Formula & Space group & Case & Functional & Remark & Volume [Å³ per atom] & observed \\
\hline
BaLaAgS3 & Cmcm & - & PET-OMat-S (machine-learned potential) & - & 26.7 & - \\
Zr5Cd & Cmmm & - & SOGGA11 & - & 23.1 & - \\
zircon-type hafnium silicate & - & -1% (110) biaxial strain & SevenNet-l3i5 (machine-learned potential) & - & 10.9 & unstrained HfSiO4 (I41/amd): volume = 10.73 Å³/atom (diffraction) \\
InAlN2 & R-3m & at 6 GPa & PBEsol+D3(BJ) & - & 10.0 & - \\
TiGeO4 & Cmmm & at 5 GPa & DFT-r2SCAN & - & 9.7 & - \\
Sr2SSe & R-3m, no. 166 & - & DFT-PBEsol & - & 28.1 & - \\
NiCu5 & C2/m & - & DFT (LDA) & - & 10.6 & - \\
PtV & P4/mmm, no. 123 & +3% (100) biaxial strain & DFT-HSE06 & - & 14.5 & unstrained PtV (P4/mmm): volume = 14.08 Å³/atom (diffraction) \\
Sb3Al3N2As4 & P3m1, no. 156 & - & DFT (LDA) & - & 21.9 & - \\
CaZn2AlSi & I-4m2 & - & r2SCAN+SOC & - & 18.1 & - \\
Mg2Hg2Se3Te & P-4m2, no. 115 & - & PET-OMat-S (machine-learned potential) & - & 30.2 & - \\
GaRhPdTi & I-4m2, no. 119 & - & DFT-r2SCAN & - & 14.4 & - \\
ZnCdMgSe3 & Imm2, no. 44 & - & PET-MAD-S 1.6 (machine-learned potential) & - & 25.8 & - \\
ZnNbTiHf & P4mm, no. 99 & - & HSEsol & - & 17.4 & - \\
CdNaKO2 & C2/m, no. 12 & - & B3LYP & - & 17.7 & - \\
SrBaO4 & Cmmm, no. 65 & +1% (100) biaxial strain & DFT (LDA) & - & 14.5 & - \\
Mg3SSe2 & Immm, no. 71 & under 10 GPa pressure & DFT-r2SCAN & - & 17.4 & - \\
RuNiGaSi & Pmmm & - & r2SCAN+rVV10 & - & 12.2 & - \\
PdZn3 & I4/mmm & - & DFT-PBEsol & - & 13.7 & - \\
chalcopyrite AlGaP2 & - & -1.5% (001) biaxial strain & DFT-r2SCAN & - & 20.0 & - \\
SnCdBa & Cmcm, no. 63 & - & DFT-PBEsol & - & 32.7 & - \\
NbPdAl & I4mm & - & r2SCAN+SOC & - & 15.5 & - \\
IrMo & P4/mmm, no. 123 & - & DFT (LDA) & - & 14.3 & IrMo (Pmma): volume = 14.64 Å³/atom (diffraction) \\
Ag4Au & I4/m, no. 87 & under 10 GPa pressure & DFT-PBEsol & - & 15.7 & - \\
Ag2Y3Ce & P4/mmm, no. 123 & - & DFT-r2SCAN & - & 26.1 & - \\
Mn2EuSb2 & P-3m1, no. 164 & - & HSE12s & not the ground state; doubtful & 29.7 & - \\
Mg3Ca & P63/mmc, no. 194 & - & revTPSS & - & 26.7 & - \\
Pt3PdTi4Ge4 & P-43m, no. 215 & - & DFT-PBEsol & - & 17.2 & - \\
NiPd3Ag & C2/c & - & DFT-PBEsol & doubtful: it relaxed to a cell whose proportions differ from the given one's by over 8% & 14.2 & - \\
Au2RbPSe4 & I222, no. 23 & - & DFT-HSE06 & - & 30.9 & - \\
SnZrTe4 & P3m1, no. 156 & - & DFT (LDA) & - & 29.2 & - \\
Pt4Si3Ge & Pm & - & DFT-r2SCAN & - & 15.4 & - \\